Formula, Symmetry, Case, experiment, Functional, Remark, Electron affinity [eV]
HfTi2Si3C6, Cm, "(010) surface, 14.5 Å film", -, PBEsol, -, 3.8
(11-20)-oriented Li4SrCTe surface, R3m, film thickness 6.4 Å, -, PBE, "doubtful: the cells may differ in a second way, such as a distortion that only some of them made, so their differences needn't come from the stated change", 2.8
(100)-oriented InBAlAs3 surface, Imm2, film thickness 3.8 Å, -, PBEsol, -, 3.9
Ta2O5, Pmmn, "(010) surface, 13.0 Å film", Ta2O5 (phase not stated): electron affinity = 3.3 eV, PBEsol, -, 4.7
(100)-oriented GeSc2Te4 surface, I-4m2, film thickness 8.7 Å, -, PBE, -, 4.1
chalcopyrite CuGaS2, I-42d, "(110) surface, 5.6 Å film", -, r2SCAN, -, 4.4
1T-HfSe2, P-3m1, "nanosheet, 2 monolayers", -, rVV10, -, 5.1
AlN, Fm-3m, "(001) surface, 10.1 Å film", "AlN (wurtzite, P63mc): electron affinity = 1.9 eV (298 K)", HSE06@PBE, -, 1.2
(11-20)-oriented ZnMgTe2 surface, P3m1, film thickness 6.6 Å, -, WC, -, 3.3
LiMgN, P42/mmc, "(101) surface, 8.6 Å film", -, HSE06@PBE, -, 1.9
beta-ZrNCl, -, "nanosheet, layer count 1", -, HSE06, -, 4.4
(001)-oriented ZrS2 surface, P21/c, film thickness 6.2 Å, -, PBE, -, 5.3
(001)-oriented alpha-PbO2-type GeO2 surface, -, film thickness 9.6 Å, -, PBEsol, -, 5.3
ScTaO4, I41md, "(110) surface, 4.8 Å film", -, PBEsol, -, 3.6
alpha-cristobalite SiO2, P43212, "(001) surface, 5.3 Å film", SiO2 (amorphous): electron affinity = 0.9 eV (298 K), HSE06, -, 4.2
(100)-oriented Ag3PS4 surface, Pmn21, film thickness 15.1 Å, -, r2SCAN, -, 3.8
GaScN2, R3m, "(11-20) surface, 9.9 Å film", -, HSE06, -, 2.1
(110)-oriented SnTiS4 surface, Imma, film thickness 10.2 Å, -, rSCAN, -, 5.5
(001)-oriented InYN2 surface, I41/amd, film thickness 11.6 Å, -, LDA, -, 4.0
GeSiCSn, P3m1, "(11-20) surface, 7.4 Å film", -, r2SCAN, -, 4.3
(100)-oriented GaIn2N3 surface, Cmc21, film thickness 10.4 Å, -, PBE, -, 4.7
(10-10)-oriented wurtzite InSb surface, -, film thickness 11.9 Å, InSb (F-43m): electron affinity = 4.59 eV, PBEsol, -, 4.0
zinc-blende GaP, F-43m, "(110) surface, 17.5 Å film", "electron affinity = 3.45 eV (single crystal, (110) face, cleaved surface, approximate preliminary value, photoemission)", revPBE, -, 4.0
(010)-oriented Au2O3 surface, Fdd2, film thickness 6.4 Å, -, HSE06@PBE, -, 6.3